We ran PBE on TiTaC [Cmmm] and found that its calculated density is 9.773 g/cm3, its average nearest-neighbour interatomic distance is 2.135 Å, its unit-cell parameter a is 7.135 Å, its lattice parameter b is 7.281 Å, its c-axis lattice parameter is 3.151 Å and its mean nearest-neighbour (NN) distance of carbon for a coordination number of 6 is 2.148 Å. We ran LDA on TaVNb2N4 [Pmm2] (2 + 2 superlattice) and found that its calculated density is 9.894 g/cm3, its average nearest-neighbour interatomic distance is 2.138 Å, its unit-cell parameter a is 2.874 Å, its lattice parameter b is 5.580 Å, its c-axis lattice parameter is 9.917 Å and its mean nearest-neighbour (NN) distance of tantalum for a coordination number of 6 is 2.159 Å. We ran PBE on YInOSe [Pmm2] and found that its calculated density is 4.336 g/cm3, its average nearest-neighbour interatomic distance is 2.479 Å, its unit-cell parameter a is 3.811 Å, its lattice parameter b is 4.636 Å, its c-axis lattice parameter is 6.475 Å and its mean nearest-neighbour (NN) distance of indium for a coordination number of 4 is 2.907 Å. When VWFe4Al2 [P4/mmm] (SL with (m, n) = (1, 1)) is calculated with PBEsol, the calculated density is 9.111 g/cm3, the average nearest-neighbour interatomic distance is 2.469 Å, the unit-cell parameter a is 4.041 Å, the c-axis lattice parameter is 5.716 Å, the mean nearest-neighbour (NN) distance of vanadium for a coordination number of 8 is 2.463 Å and the mean nearest-neighbour (NN) distance of tungsten for a coordination number of 8 is 2.487 Å. We ran PBE on CdAlGaS4 [I-4] (SL with (m, n) = (1, 1)) and found that its calculated density is 3.424 g/cm3, its average nearest-neighbour interatomic distance is 2.322 Å, its unit-cell parameter a is 5.647 Å, its c-axis lattice parameter is 10.26 Å, its mean nearest-neighbour (NN) distance of gallium for a coordination number of 4 is 2.312 Å and its mean nearest-neighbour (NN) distance of aluminum for a coordination number of 4 is 2.274 Å. We ran PBE on TiWCo4Al2 [P4/mmm] (1 + 1 superlattice) and found that its calculated density is 8.529 g/cm3, its average nearest-neighbour interatomic distance is 2.538 Å, its unit-cell parameter a is 4.167 Å, its c-axis lattice parameter is 5.845 Å, its mean nearest-neighbour (NN) distance of titanium for a coordination number of 8 is 2.558 Å and its mean nearest-neighbour (NN) distance of tungsten for a coordination number of 8 is 2.532 Å. We ran PBE on Pb2SiGeC4 [P3m1] (SL with (m, n) = (2, 2)) and found that its calculated density is 7.867 g/cm3, its average nearest-neighbour interatomic distance is 2.027 Å, its unit-cell parameter a is 3.454 Å, its c-axis lattice parameter is 23.01 Å, its mean nearest-neighbour (NN) distance of silicon for a coordination number of 4 is 2.017 Å and its mean nearest-neighbour (NN) distance of germanium for a coordination number of 4 is 2.056 Å. When Ru2Co2Zn2SiGe [P-4m2] (SL with (m, n) = (2, 2)) is calculated with PBEsol, the calculated density is 9.501 g/cm3, the average nearest-neighbour interatomic distance is 2.494 Å, the unit-cell parameter a is 4.084 Å, the c-axis lattice parameter is 11.55 Å, the mean nearest-neighbour (NN) distance of germanium for a coordination number of 8 is 2.517 Å and the mean nearest-neighbour (NN) distance of silicon for a coordination number of 8 is 2.486 Å. When WVSeSTe2 [P3m1] (SL with (m, n) = (1, 1)) is calculated with PBE+D3(BJ), the calculated density is 7.988 g/cm3, the average nearest-neighbour interatomic distance is 2.531 Å, the unit-cell parameter a is 3.357 Å, the c-axis lattice parameter is 12.80 Å, the mean nearest-neighbour (NN) distance of sulfur for a coordination number of 3 is 2.429 Å and the mean nearest-neighbour (NN) distance of selenium for a coordination number of 3 is 2.462 Å. We ran PBE on CaSrSi [Pnma] and found that its calculated density is 2.799 g/cm3, its average nearest-neighbour interatomic distance is 3.091 Å, its unit-cell parameter a is 7.563 Å, its lattice parameter b is 5.090 Å, its c-axis lattice parameter is 9.602 Å and its mean nearest-neighbour (NN) distance of strontium for a coordination number of 4 is 3.182 Å. In experiments on it, a = 8.108, b = 4.944, c = 9.17 Å (diffraction, on the paper's own axes). We ran PBE on lead zirconium oxide [P4mm] and found that its calculated density is 7.735 g/cm3, its average nearest-neighbour interatomic distance is 2.141 Å, its unit-cell parameter a is 4.151 Å, its c-axis lattice parameter is 4.316 Å and its mean shortest distance from Zr to any other atom is 1.966 Å. When PbZrO3 (Pbam) is measured, the density is 8.3 g/cm³. When MoTaSe4 [P-6m2] is calculated with PBE+D3(BJ), the calculated density is 8.006 g/cm3, the average nearest-neighbour interatomic distance is 2.560 Å, the unit-cell parameter a is 3.352 Å, the c-axis lattice parameter is 12.64 Å and the mean nearest-neighbour (NN) distance of selenium for a coordination number of 3 is 2.560 Å.